Relaxed structures from a DFT study of As on S's site in PbS (Fm-3m)

They can include metastable forms and reference structures, such as a clean host or a free molecule. Learned potentials proposed many of the starting structures, and made any amorphous part.

A periodic cell (AsPb27S26, charge -1), relaxed in r2SCAN+rVV10:
54
Lattice="8.9129 0 -8.9129 0 8.9129 -8.9129 8.9129 8.9129 0" pbc="T T T"
Pb 8.939 8.925 -17.806
Pb 11.902 11.889 -17.786
S 8.891 8.913 -14.854
As 11.884 11.885 -14.857
Pb 14.819 11.885 -14.857
S 14.87 14.848 -14.872
Pb 11.897 8.947 -14.844
Pb 8.958 11.891 -14.84
Pb 11.891 14.827 -14.848
S 8.891 5.948 -11.877
S 5.925 8.896 -11.9
Pb 8.926 8.924 -11.877
S 11.868 8.904 -11.875
Pb 14.858 8.925 -11.885
S 8.887 11.885 -11.865
Pb 11.882 11.884 -11.916
S 14.852 11.875 -11.886
Pb 14.856 14.845 -11.889
Pb 8.924 14.851 -11.878
S 11.865 14.865 -11.874
Pb 5.947 2.97 -8.901
S 8.908 2.977 -8.922
Pb 2.985 5.932 -8.891
S 5.95 5.947 -8.94
Pb 8.938 5.938 -8.893
S 11.886 5.959 -8.943
S 2.978 8.91 -8.939
Pb 5.952 8.922 -8.9
S 8.911 8.909 -8.915
Pb 11.897 8.925 -8.888
S 14.86 8.905 -8.942
S 5.963 11.879 -8.944
Pb 8.94 11.89 -8.887
S 11.889 11.887 -8.894
Pb 5.95 14.848 -8.902
S 8.91 14.867 -8.92
S 5.925 2.96 -5.956
S 2.966 5.912 -5.951
S 5.954 8.893 -5.963
S 11.876 8.949 -5.951
Pb 5.939 0.011 -5.936
Pb 2.977 2.976 -5.938
Pb 0.022 5.931 -5.931
Pb 5.933 5.932 -5.938
S 8.892 5.964 -5.943
Pb 8.943 8.93 -5.929
S 8.934 11.892 -5.942
Pb 2.976 0.013 -2.973
Pb 0.009 2.974 -2.971
S 2.959 2.972 -3.003
Pb 5.928 2.97 -2.984
Pb 2.978 5.934 -2.978
S 5.928 5.944 -2.992
S 8.888 8.904 -2.968

A periodic cell (AsPb27S26, charge +1), relaxed in r2SCAN+rVV10 with forces of up to 0.12 eV/Å left:
54
Lattice="8.9129 0 -8.9129 0 8.9129 -8.9129 8.9129 8.9129 0" pbc="T T T"
Pb 11.93 11.946 -17.789
Pb 14.775 14.764 -17.801
Pb 8.939 6.022 -14.858
S 8.926 8.913 -14.853
Pb 11.932 9.024 -14.853
As 12.374 12.461 -14.875
S 14.127 14.089 -14.851
Pb 5.979 8.875 -14.849
Pb 8.934 11.869 -14.839
S 8.932 5.957 -11.86
S 5.965 8.891 -11.892
Pb 8.941 8.916 -11.866
S 11.914 8.964 -11.905
S 14.914 11.832 -11.872
S 8.939 11.897 -11.901
Pb 11.971 11.978 -11.934
Pb 14.803 14.793 -11.913
S 11.885 14.937 -11.87
Pb 11.866 5.996 -11.84
Pb 5.976 11.84 -11.829
Pb 8.885 14.86 -11.821
S 5.922 5.892 -8.987
Pb 8.867 5.931 -8.965
Pb 5.94 8.858 -8.965
Pb 14.873 11.823 -8.958
Pb 8.978 11.893 -8.95
Pb 11.838 14.893 -8.97
Pb 8.923 0.019 -8.919
S 8.892 2.966 -8.917
S 11.867 5.997 -8.944
S 2.96 8.927 -8.907
S 8.896 8.9 -8.895
S 14.839 8.869 -8.915
Pb 11.896 9.007 -8.949
S 5.958 11.825 -8.941
S 11.883 11.918 -8.897
S 8.903 14.856 -8.899
S 6.201 2.687 -5.951
Pb 5.889 5.846 -5.957
Pb 11.509 6.264 -5.963
S 9.141 11.897 -5.952
Pb 3.025 3.086 -5.925
S 8.656 5.886 -5.917
S 2.74 6.244 -5.944
S 5.888 8.6 -5.948
Pb 8.959 8.956 -5.937
S 11.919 9.23 -5.946
Pb 6.231 11.49 -5.93
S 3.013 3.025 -2.985
S 8.935 8.934 -2.982
Pb 2.993 0.084 -2.933
Pb 0.08 2.993 -2.925
S 5.945 5.899 -2.914
Pb 5.951 8.844 -2.911

A periodic cell (AsPb64S63, charge -1), relaxed in r2SCAN+rVV10:
128
Lattice="-11.8838 0 11.8838 0 11.8838 11.8838 -11.8838 11.8838 0" pbc="T T T"
Pb -2.979 2.971 0.008
Pb -8.919 8.911 0.008
S -3.036 2.97 2.965
S -5.947 5.941 2.963
Pb -2.98 5.929 2.966
Pb -11.877 8.911 2.966
S -8.92 8.853 2.965
Pb -5.962 8.911 2.964
S -11.904 11.875 2.966
S -5.95 2.969 5.935
Pb -2.982 2.97 5.925
S -8.922 5.943 5.938
Pb -5.953 5.936 5.932
S -2.98 5.942 5.936
Pb -0.003 5.939 5.934
S -11.894 8.913 5.937
Pb -8.921 8.912 5.923
S -5.95 8.911 5.935
Pb -2.98 8.912 5.933
S -14.864 11.882 5.936
Pb -11.887 11.887 5.934
S -8.923 11.874 5.947
Pb -5.955 11.887 5.93
S -11.903 14.855 5.947
S -8.92 2.97 8.849
Pb -11.878 2.971 8.906
Pb -5.96 2.97 8.903
S -11.892 5.942 8.909
Pb -8.919 5.93 8.905
S -5.95 5.941 8.905
Pb -2.978 5.938 8.907
S -14.863 8.912 8.906
Pb -11.889 8.913 8.908
S -8.921 8.912 8.907
Pb -5.952 8.911 8.905
S -2.979 8.912 8.906
Pb -0.005 8.914 8.908
S -17.833 11.882 8.905
Pb -14.862 11.886 8.907
S -11.893 11.883 8.908
Pb -8.921 11.896 8.909
S -5.949 11.882 8.904
Pb -2.977 11.885 8.907
S -14.863 14.854 8.906
Pb -11.879 14.855 8.912
Pb -5.961 14.854 8.908
S -11.893 17.827 8.908
Pb -8.92 17.813 8.909
S -8.921 14.855 8.965
Pb -11.885 0.003 11.883
S -11.9 2.971 11.869
S -14.86 5.942 11.877
Pb -11.885 5.939 11.885
Pb -5.951 5.938 11.882
S -8.919 5.951 11.865
S -17.832 8.912 11.875
Pb -14.861 8.912 11.88
S -11.891 8.914 11.878
Pb -8.919 8.914 11.892
S -5.948 8.912 11.875
Pb -2.977 8.913 11.88
S -20.803 11.875 11.865
Pb -17.835 11.886 11.881
S -14.861 11.882 11.876
Pb -11.887 11.888 11.882
S -8.919 11.882 11.874
Pb -5.951 11.885 11.881
S -2.976 11.883 11.876
Pb -20.801 14.855 11.924
S -17.822 14.853 11.867
Pb -14.856 14.854 11.89
S -11.891 14.856 11.878
Pb -8.919 14.854 11.881
S -5.947 14.854 11.875
S -14.861 17.826 11.876
Pb -11.886 17.822 11.883
S -8.919 17.827 11.874
Pb -5.95 17.823 11.88
S -11.892 20.797 11.877
S -14.862 8.912 14.848
Pb -11.877 8.914 14.85
Pb -5.962 8.913 14.848
S -8.921 8.972 14.848
S -17.822 11.873 14.846
Pb -14.86 11.895 14.849
S -11.895 11.883 14.85
Pb -8.919 11.885 14.849
S -5.947 11.88 14.847
Pb -2.98 11.895 14.849
As -20.804 14.854 14.848
Pb -17.878 14.854 14.85
S -14.804 14.854 14.849
Pb -11.888 14.855 14.85
S -8.92 14.854 14.849
Pb -5.951 14.853 14.849
S -17.821 17.833 14.846
Pb -14.86 17.813 14.849
S -11.895 17.827 14.85
Pb -8.92 17.824 14.849
S -14.862 20.796 14.848
S -11.903 5.952 14.85
Pb -20.802 11.925 14.851
Pb -23.729 14.855 14.852
Pb -20.802 17.784 14.851
S -11.894 8.913 17.821
Pb -8.921 8.913 17.806
S -14.865 11.882 17.82
Pb -11.889 11.886 17.819
S -8.922 11.882 17.822
Pb -5.953 11.886 17.816
Pb -20.803 14.854 17.776
S -17.824 14.853 17.829
Pb -14.862 14.854 17.808
S -11.894 14.855 17.821
Pb -8.92 14.854 17.818
S -20.807 17.834 17.831
Pb -17.839 17.82 17.814
S -14.865 17.825 17.82
Pb -11.889 17.824 17.818
S -17.834 20.795 17.819
Pb -14.863 20.796 17.817
S -11.892 11.884 20.792
Pb -8.92 11.896 20.789
S -14.862 14.854 20.791
S -17.833 17.825 20.788
Pb -14.862 17.824 20.792
S -20.805 20.796 20.79
Pb -17.836 20.796 20.79

A periodic cell (AsPb27S26, charge -1), relaxed in HSE06:
54
Lattice="8.9129 0 -8.9129 0 8.9129 -8.9129 8.9129 8.9129 0" pbc="T T T"
Pb 8.937 8.925 -17.804
Pb 11.9 11.887 -17.773
S 8.889 8.911 -14.856
As 11.882 11.886 -14.86
Pb 14.812 11.886 -14.853
S 14.866 14.856 -14.878
Pb 11.898 8.955 -14.843
Pb 8.966 11.887 -14.841
Pb 11.894 14.818 -14.846
S 8.889 5.947 -11.883
S 5.927 8.901 -11.903
Pb 8.931 8.926 -11.877
S 11.864 8.903 -11.879
Pb 14.859 8.921 -11.882
S 8.886 11.883 -11.87
Pb 11.887 11.885 -11.928
S 14.853 11.877 -11.891
Pb 8.93 14.85 -11.878
Pb 14.857 14.849 -11.885
S 11.865 14.864 -11.88
Pb 5.941 2.973 -8.898
S 8.907 2.974 -8.921
Pb 2.987 5.928 -8.89
S 5.946 5.945 -8.938
Pb 8.935 5.938 -8.894
S 11.885 5.956 -8.938
S 2.971 8.907 -8.939
Pb 5.951 8.923 -8.896
S 8.911 8.91 -8.917
Pb 11.9 8.933 -8.886
S 14.862 8.905 -8.938
S 5.961 11.883 -8.942
Pb 8.944 11.887 -8.886
S 11.886 11.889 -8.891
Pb 5.95 14.848 -8.898
S 8.91 14.865 -8.917
S 5.906 2.96 -5.959
S 2.968 5.903 -5.952
S 5.949 8.894 -5.964
S 11.875 8.953 -5.953
Pb 5.939 0.019 -5.934
Pb 2.975 2.973 -5.939
Pb 0.027 5.929 -5.931
Pb 5.936 5.929 -5.935
S 8.893 5.958 -5.943
Pb 8.942 8.932 -5.929
S 8.942 11.892 -5.943
Pb 2.982 0.018 -2.976
Pb 0.019 2.975 -2.973
S 2.958 2.971 -3.007
Pb 5.928 2.972 -2.985
Pb 2.98 5.928 -2.978
S 5.926 5.94 -2.987
S 8.891 8.908 -2.968

A periodic cell (AsPb27S26, net moment 1 μB), relaxed in HSE06:
54
Lattice="8.9129 0 -8.9129 0 8.9129 -8.9129 8.9129 8.9129 0" pbc="T T T"
Pb 8.932 8.921 -17.808
Pb 11.91 11.893 -17.798
Pb 14.87 14.874 -17.796
S 8.886 8.922 -14.876
As 11.881 11.884 -14.866
Pb 14.848 11.886 -14.858
S 14.851 14.844 -14.872
Pb 8.941 5.959 -14.838
Pb 5.955 8.903 -14.835
Pb 11.905 8.927 -14.835
Pb 8.947 11.891 -14.825
Pb 11.905 14.85 -14.835
Pb 8.921 2.978 -11.858
Pb 5.966 5.949 -11.863
S 8.9 5.941 -11.903
Pb 2.995 8.908 -11.876
S 5.928 8.918 -11.899
Pb 8.938 8.906 -11.876
S 11.872 8.923 -11.894
Pb 14.873 8.917 -11.865
Pb 5.959 11.889 -11.87
S 8.928 11.883 -11.936
Pb 11.879 11.883 -11.891
S 14.87 11.881 -11.873
S 11.871 14.847 -11.891
Pb 8.942 14.865 -11.867
S 8.867 2.971 -8.953
Pb 5.968 2.975 -8.911
S 5.926 5.938 -8.93
Pb 8.937 5.937 -8.894
S 11.867 5.928 -8.938
Pb 2.989 5.954 -8.888
S 2.954 8.919 -8.944
Pb 5.953 8.902 -8.893
S 8.893 8.914 -8.931
Pb 11.898 8.904 -8.89
S 14.839 8.917 -8.931
S 5.893 11.883 -8.898
Pb 8.925 11.888 -8.912
S 11.848 11.879 -8.894
S 8.893 14.855 -8.935
S 2.96 5.874 -5.957
S 8.893 5.927 -5.961
S 5.936 8.929 -5.959
S 11.864 8.971 -5.963
S 8.929 11.878 -5.985
Pb 2.983 2.972 -5.929
S 5.899 2.973 -5.93
Pb 5.959 5.957 -5.918
Pb 8.941 8.904 -5.931
S 2.992 2.972 -3.016
S 5.929 5.932 -2.992
Pb 2.997 5.954 -2.956
S 8.899 8.912 -2.992

A periodic cell (AsPb27S26, charge +1), relaxed in HSE06:
54
Lattice="8.9129 0 -8.9129 0 8.9129 -8.9129 8.9129 8.9129 0" pbc="T T T"
Pb 11.943 11.952 -17.803
Pb 8.975 6.029 -14.865
S 8.905 8.901 -14.852
As 12.388 12.47 -14.87
S 14.112 14.07 -14.853
Pb 5.985 8.911 -14.847
Pb 11.921 8.983 -14.85
Pb 8.905 11.861 -14.83
S 8.931 5.96 -11.856
S 5.965 8.89 -11.889
Pb 8.945 8.923 -11.859
S 11.914 8.967 -11.893
S 14.899 11.839 -11.88
S 8.944 11.902 -11.889
Pb 11.974 11.974 -11.924
Pb 14.791 14.788 -11.884
S 11.888 14.922 -11.878
Pb 11.857 6.004 -11.834
Pb 5.987 11.835 -11.818
Pb 8.878 14.86 -11.821
S 5.929 5.894 -8.984
Pb 8.862 5.937 -8.97
Pb 5.945 8.857 -8.968
Pb 14.889 11.819 -8.969
Pb 8.987 11.893 -8.954
Pb 11.829 14.905 -8.973
S 8.899 2.969 -8.925
S 11.875 5.986 -8.939
S 2.961 8.932 -8.919
S 8.896 8.905 -8.89
S 14.836 8.873 -8.92
Pb 11.899 9.008 -8.945
S 5.949 11.833 -8.929
S 11.877 11.916 -8.896
S 8.903 14.853 -8.909
S 6.195 2.693 -5.957
Pb 5.921 5.884 -5.959
Pb 11.506 6.251 -5.967
S 9.126 11.88 -5.958
Pb 2.995 3.054 -5.926
S 8.663 5.882 -5.913
S 2.747 6.237 -5.939
S 5.886 8.612 -5.95
Pb 8.985 8.963 -5.938
S 11.91 9.218 -5.948
Pb 6.219 11.495 -5.923
S 3.015 3.028 -2.989
S 8.935 8.933 -2.993
Pb 2.99 0.084 -2.934
Pb 0.082 2.989 -2.923
S 5.952 5.902 -2.914
Pb 5.95 8.847 -2.905
Pb 0.019 0.025 -0.01
Pb 5.852 5.851 -0.002

A periodic cell (AsPb27S26, charge -1), relaxed in DD-RSH-CAM:
54
Lattice="8.9129 0 -8.9129 0 8.9129 -8.9129 8.9129 8.9129 0" pbc="T T T"
Pb 8.939 8.925 -17.806
Pb 11.902 11.889 -17.786
S 8.891 8.913 -14.854
As 11.884 11.885 -14.857
Pb 14.819 11.885 -14.857
S 14.87 14.848 -14.872
Pb 11.897 8.947 -14.844
Pb 8.958 11.891 -14.84
Pb 11.891 14.827 -14.848
S 8.891 5.948 -11.877
S 5.925 8.896 -11.9
Pb 8.926 8.924 -11.877
S 11.868 8.904 -11.875
Pb 14.858 8.925 -11.885
S 8.887 11.885 -11.865
Pb 11.882 11.884 -11.916
S 14.852 11.875 -11.886
Pb 14.856 14.845 -11.889
Pb 8.924 14.851 -11.878
S 11.865 14.865 -11.874
Pb 5.947 2.97 -8.901
S 8.908 2.977 -8.922
Pb 2.985 5.932 -8.891
S 5.95 5.947 -8.94
Pb 8.938 5.938 -8.893
S 11.886 5.959 -8.943
S 2.978 8.91 -8.939
Pb 5.952 8.922 -8.9
S 8.911 8.909 -8.915
Pb 11.897 8.925 -8.888
S 14.86 8.905 -8.942
S 5.963 11.879 -8.944
Pb 8.94 11.89 -8.887
S 11.889 11.887 -8.894
Pb 5.95 14.848 -8.902
S 8.91 14.867 -8.92
S 5.925 2.96 -5.956
S 2.966 5.912 -5.951
S 5.954 8.893 -5.963
S 11.876 8.949 -5.951
Pb 5.939 0.011 -5.936
Pb 2.977 2.976 -5.938
Pb 0.022 5.931 -5.931
Pb 5.933 5.932 -5.938
S 8.892 5.964 -5.943
Pb 8.943 8.93 -5.929
S 8.934 11.892 -5.942
Pb 2.976 0.013 -2.973
Pb 0.009 2.974 -2.971
S 2.959 2.972 -3.003
Pb 5.928 2.97 -2.984
Pb 2.978 5.934 -2.978
S 5.928 5.944 -2.992
S 8.888 8.904 -2.968

A periodic cell (AsPb27S26, net moment 1 μB), relaxed in DD-RSH-CAM:
54
Lattice="8.9129 0 -8.9129 0 8.9129 -8.9129 8.9129 8.9129 0" pbc="T T T"
Pb 11.915 11.889 -17.797
Pb 14.87 14.869 -17.794
S 8.882 8.916 -14.873
As 11.874 11.88 -14.859
Pb 14.848 11.886 -14.857
S 14.861 14.85 -14.872
Pb 5.95 8.91 -14.836
Pb 8.944 11.889 -14.826
Pb 11.903 14.855 -14.832
Pb 8.917 2.973 -11.871
Pb 5.961 5.946 -11.868
S 8.899 5.937 -11.904
Pb 2.992 8.906 -11.879
S 5.933 8.913 -11.9
Pb 8.938 8.905 -11.876
S 11.871 8.922 -11.888
Pb 5.951 11.889 -11.877
S 8.921 11.883 -11.912
Pb 11.887 11.885 -11.892
S 14.871 11.881 -11.873
S 11.873 14.847 -11.883
Pb 8.94 14.872 -11.869
S 8.875 2.972 -8.955
Pb 5.956 2.974 -8.906
S 5.926 5.938 -8.932
Pb 8.934 5.947 -8.895
S 11.868 5.934 -8.942
Pb 2.989 5.955 -8.882
Pb 0.02 8.914 -8.898
S 2.955 8.917 -8.947
Pb 5.952 8.906 -8.893
S 8.896 8.919 -8.936
Pb 11.894 8.907 -8.886
S 14.839 8.915 -8.93
S 5.911 11.884 -8.91
Pb 8.922 11.884 -8.898
S 11.843 11.882 -8.902
S 8.897 14.849 -8.932
S 2.964 5.879 -5.956
S 8.888 5.931 -5.961
S 5.942 8.925 -5.958
S 11.869 8.964 -5.962
S 8.93 11.882 -5.979
Pb 2.982 2.973 -5.937
S 5.904 2.976 -5.936
Pb 0.039 5.953 -5.928
Pb 5.951 5.956 -5.916
Pb 2.994 8.915 -5.927
Pb 8.944 8.909 -5.931
S 2.98 2.972 -3.016
S 5.932 5.936 -2.985
Pb 2.997 5.954 -2.965
Pb 5.961 8.917 -2.955
S 8.899 8.917 -2.987

A periodic cell (AsPb27S26, charge +1), relaxed in DD-RSH-CAM:
54
Lattice="8.9129 0 -8.9129 0 8.9129 -8.9129 8.9129 8.9129 0" pbc="T T T"
Pb 11.936 11.946 -17.808
Pb 14.767 14.766 -17.817
Pb 8.958 6.028 -14.863
S 8.905 8.904 -14.851
Pb 11.917 9.002 -14.85
As 12.384 12.468 -14.874
Pb 5.984 8.891 -14.847
Pb 8.925 11.859 -14.83
S 14.117 14.075 -14.848
S 8.936 5.961 -11.856
S 5.967 8.892 -11.893
Pb 8.946 8.923 -11.858
S 11.916 8.967 -11.896
S 14.901 11.839 -11.883
S 8.945 11.902 -11.892
Pb 11.973 11.972 -11.919
Pb 14.798 14.791 -11.897
S 11.892 14.923 -11.881
Pb 11.863 6.005 -11.839
Pb 5.989 11.837 -11.822
Pb 8.882 14.86 -11.822
S 5.928 5.894 -8.984
Pb 8.862 5.936 -8.966
Pb 5.943 8.857 -8.966
Pb 14.883 11.82 -8.966
Pb 8.98 11.893 -8.954
Pb 11.831 14.903 -8.967
S 8.893 2.968 -8.922
S 11.875 5.986 -8.939
S 2.96 8.93 -8.916
S 8.895 8.905 -8.888
S 14.835 8.872 -8.916
Pb 11.897 9.005 -8.944
S 5.946 11.832 -8.926
S 11.872 11.913 -8.892
S 8.902 14.853 -8.906
S 6.203 2.688 -5.958
Pb 5.905 5.867 -5.961
Pb 11.502 6.263 -5.969
S 9.133 11.886 -5.96
Pb 3.011 3.072 -5.925
S 8.656 5.879 -5.91
S 2.737 6.239 -5.938
S 5.883 8.608 -5.95
Pb 8.983 8.958 -5.938
S 11.919 9.226 -5.948
Pb 6.227 11.492 -5.923
S 3.015 3.028 -2.991
S 8.936 8.933 -2.994
Pb 2.992 0.082 -2.936
Pb 0.081 2.99 -2.925
S 5.955 5.903 -2.916
Pb 5.951 8.847 -2.907
Pb 0.017 0.023 -0.011
